Compound, Space group, Method, Remark, Formation energy [eV per atom], measured
BaGeP2S8, C2/m, TM, -, -0.59, -
rhombohedral RbBrCl2, R-3m, PET-MAD-S 1.6 (machine-learned potential), -, -1.28, RbBrCl2 (phase not stated): formation enthalpy = -116.2 kcal/mol (298 K)
tetragonal CdAg, P4/nmm, r²SCAN+D4, doubtful: it includes the strain energy of another functional's geometry, -0.03, CdAg (Pm-3m): formation enthalpy = -18 kJ/mol
NiSn2, Fm-3m, DFT (PBEsol), -, -0.23, -